In3GaSe3S in P3m1, Ge atom occupying a Ga lattice site, 1 out of 4
functional: PBE+D3(BJ)
remark: doubtful: the moment doesn't fit the electron count, so bands are partly filled on this k-mesh
net spin moment of the cell: 0.735 μB
largest spin moment on one atom: 0.078 μB

AlBN2 in R3m, (11-20) facet, slab thickness = 7.1 Å
functional: rev-vdW-DF2
ionization potential: 5.05 eV

In3GaTe2SeS, free-standing 2D crystal
functional: DFT (PBEsol)
calculated band gap: 1.17 eV

RhO2 in P42/mnm, Cl substituting for O, 1 in 16
functional: DFT (PBE)
density of states within about 0.4 eV of the Fermi level: 0.621 states/eV per atom

ilmenite-type MnSnO3 in R-3, neutral O vacancy, 40-atom cell
functional: r2SCAN meta-GGA
calculated widest gap near the Fermi level: 1.447 eV
calculated gap between filled and empty levels: 1.447 eV

MnP-type NiSi in Pnma, (100) facet, slab thickness = 10.2 Å
functional: AM05
density of states within about 0.2 eV of the Fermi level: 0.425 states/eV per atom

TiSiO4 in Cmmm, (100) facet, slab thickness = 12.5 Å
functional: DFT (PBEsol)
electron affinity: 6.34 eV

TiSi in Fm-3m, (110) surface, 5.4 Å film
functional: DFT (PBE)
density of states within about 0.2 eV of the Fermi level: 0.824 states/eV per atom

TaTiSi2 in R-3m, (11-20) facet, slab thickness = 3.6 Å
functional: DFT (PBEsol)
density of states within about 0.2 eV of the Fermi level: 0.636 states/eV per atom

IrAgSi2 in Pmn21, neutral native Si interstitial, supercell of 32 atoms
functional: DFT-LDA
density of states within about 0.4 eV of the Fermi level: 0.295 states/eV per atom

ZnLa2TiO6 in R-3, neutral antisite Zn on the La sublattice, supercell of 30 atoms
functional: DFT-LDA
remark: doubtful
net spin moment of the cell: 0.000 μB
largest spin moment on one atom: 0.000 μB

hcp Cd, substitutional Ga atom, 1 out of 36
functional: r2SCAN meta-GGA
density of states within about 0.4 eV of the Fermi level: 0.228 states/eV per atom

BaAl4 in I4/mmm, (100) facet, slab thickness = 13.7 Å
functional: r2SCAN meta-GGA
remark: doubtful
density of states within about 0.2 eV of the Fermi level: 0.348 states/eV per atom

TiNbGe2Si2 in C2
functional: DFT (PBEsol)
density of states within about 0.4 eV of the Fermi level: 0.305 states/eV per atom

CaCl2-type TiO2 in Pnnm, with -1.5% equibiaxial strain applied parallel to (100)
functional: r2SCAN meta-GGA
calculated widest gap near the Fermi level: 2.247 eV
calculated gap between filled and empty levels: 2.247 eV
expt.: unstrained TiO2 (phase not stated): band gap 3.2 eV (pure)

BaTeS2 in P-421m, (100) facet, slab thickness = 10.8 Å
functional: r2SCAN meta-GGA
electron affinity: 4.00 eV

rock-salt CsBr in Fm-3m, (001) surface, 10.8 Å film
functional: r2SCAN meta-GGA
calculated band gap: 4.99 eV
expt.: bulk CsBr (CsCl type, Pm-3m): band gap 7.3 eV (mostly low-temperature values)

ScAlN2 in P4/mmm
functional: DFT (PBEsol)
shear modulus (Hill average): 177.7 GPa
Young's modulus (Hill average): 422.8 GPa
Poisson's ratio (Hill average): 0.190
longitudinal speed of sound in a polycrystal: 10.55 km/s
transverse speed of sound in a polycrystal: 6.527 km/s
elastic Debye temperature: 996.4 K

MgZn2O3 in I-4m2, La atom occupying a Mg lattice site, 1 out of 5
functional: DFT (PBEsol)
remark: doubtful
lattice constant c: 13.62 Å

Fe3CoNi2 in Pmmm, (110) facet, slab thickness = 8.2 Å
functional: MEAM (force field)
surface energy: 2.01 J/m²

GaAl3O6 in R3
functional: HSE06 hybrid DFT
calculated widest gap near the Fermi level: 6.718 eV
calculated gap between filled and empty levels: 6.718 eV
expt.: GaAl3O6 (alloy, R-3c): band gap 7.88 eV (film, XPS energy-loss onset)

BiSb3Se2Te2S2 in Cm
functional: PET-OMAD-S+D3(BJ) (machine-learned potential)
energy of formation: -0.24 eV per atom

GeSi2N4 in P21/m, neutral N vacancy defect (site 4 of 4), vs. pure elements, 28 atoms/cell
functional: DFT-LDA
remark: doubtful: it includes the strain energy of another functional's geometry
defect formation energy: 4.91 eV

HfTi5Cr2N8 in I4/mmm
functional: DFT (PBEsol)
remark: not the ground state
density of states within about 0.4 eV of the Fermi level: 0.434 states/eV per atom
spin polarisation near the Fermi level: 3.12 %
largest spin moment on one atom: 2.151 μB
energy of mixing from Ti3CrN4 and Hf3CrN4 in the P4/mmm structure: 13.07 meV/atom